Computed values

| Compound | Symmetry | System | Functional | Remark | Result | expt. |
|---|---|---|---|---|---|---|
| L12 Ni3Si | - | +1% equibiaxial strain in (001) | PBEsol | without LO-TO splitting | highest zone-center phonon 335 cm⁻¹ | - |
| ThNi5 | P6/mmm | - | PET-OMat-S (machine-learned potential) | - | formation energy -0.41 eV per atom | formation enthalpy = -209 kJ/mol, or -0.361 eV per atom (give or take 0.02, by direct synthesis calorimetry) |
| HfZr2TiO8 | P-42m | +1.5% biaxial strain in the (001) plane, other dimensions held | PBE | - | energy relative to the unstrained cell 6.798 meV/atom; mean in-plane stress, positive in tension 6.735 GPa | - |
| Ba2SnPbO6 | Fm-3m | -1% biaxial strain in the (001) plane | PBE | - | energy relative to the unstrained cell 2.729 meV/atom; mean in-plane stress, positive in tension -2.628 GPa | - |
| Co9NbTaTi | P4mm | - | PBE | - | density of states within about 0.4 eV of the Fermi level 1.101 states/eV per atom | - |
| KNaMg2As2 | P4mm | - | PBE | doubtful | hole mass (harmonic mean over directions) 0.293 m_e | - |
| K3Br2I | I4/mmm | - | PBEsol | - | density 2.938 g/cm³; mean distance to the nearest neighbour 3.286 Å; lattice constant a 4.765 Å; lattice constant c 20.11 Å; mean distance from the K site to its 6 nearest neighbours 3.364 Å | - |
| Y3C2I | P-3m1 | - | HSE06@PBE | doubtful: the step to a band edge, which was taken from another method's bands, may not hold here | theoretical band gap 1.10 eV | - |
| Nb3HfN4 | Imm2 | +3% (100) biaxial strain, out-of-plane dimension fixed | PET-OMat-S (machine-learned potential) | - | energy relative to the unstrained cell 41.26 meV/atom; mean in-plane stress, positive in tension 18.31 GPa | - |
| ZnMg2Si2 | P2/c | - | rev-vdW-DF2 | doubtful | density of states within about 0.2 eV of the Fermi level 0.195 states/eV per atom | - |
| TiGe3O8 | Immm | - | SevenNet-l3i5+D3(BJ) (machine-learned potential) | - | formation energy -2.03 eV per atom | - |
| SiGeO4 | P21/c | +2.25% biaxial strain in the (001) plane | PBEsol | - | hole mass (harmonic mean over directions) 1.322 m_e | - |